Simulation summary

| compound | space group | system | experimental value | theory | calculated bandgap energy [eV] |
|---|---|---|---|---|---|
| wurtzite AlSb | - | -2.25% axial strain along [0001] at fixed cross-section | unstrained AlSb (phase not stated): band gap = 1.6 eV (indirect, conduction minimum at X) | RPBE+D3 | 0.92 |
| Ag2ZnSnS4 | I-42m | - | - | HSE06@PBE | 1.21 |
| Ga3Al4PAs6 | Cm | under biaxial strain of +2% in the (100) plane | - | HSE06@PBE | 1.52 |
| MnS | I-4m2 | under biaxial strain of -0.75% in the (001) plane | - | DFT-PBE | 1.08 |
| WHfSe2Te2 | P-6m2 | +2% uniaxial strain along [11-20] | - | r²SCAN+rVV10 | 0.00 |
| Ga2AlP3 | I-4m2 | in the unit cell of Ga2AlAs3 | - | HSE06@PBE | 2.01 |
| Ba2N | R-3m | - | band gap = 0 eV (metallic, no gap) | rev-vdW-DF2 | 0.00 |
| Mg4GeSiO8 | F-43m | - | - | PBE0 | 6.60 |
| ferroelectric orthorhombic ZrO2 | - | under biaxial strain of +3% in the (100) plane | ZrO2 (phase not stated): band gap = 5.8 eV (gate oxide) | HSE06@PBE | 5.54 |
| HgMg2SeTe2 | I-4m2 | in the unit cell of HgCd2SeTe2 | - | WC | 0.93 |
| TiAlB4 | Pmmm | in the unit cell of ZrAlB4 | - | RPBE | 0.00 |
| HfZrO4 | P-4m2 | - | - | DFT-r2SCAN | 4.80 |
| Mo4S6SeTe | Pm | - | - | GLLB-SC | 0.82 |
| In3GaSe2S2 | R3m | +2.4% biaxial strain in the (0001) plane | - | rev-vdW-DF2 | 0.17 |
| TiV4Mo | F-43m | uniaxial strain ε = +1.6% along [001] | - | DFT-PBE | 0.00 |
| VSnS4 | - | 2D slab, ΔL/L0 = +2% along the in-plane direction orthogonal to a shortest lattice vector, other dimensions clamped | - | DFT-PBE | 0.00 |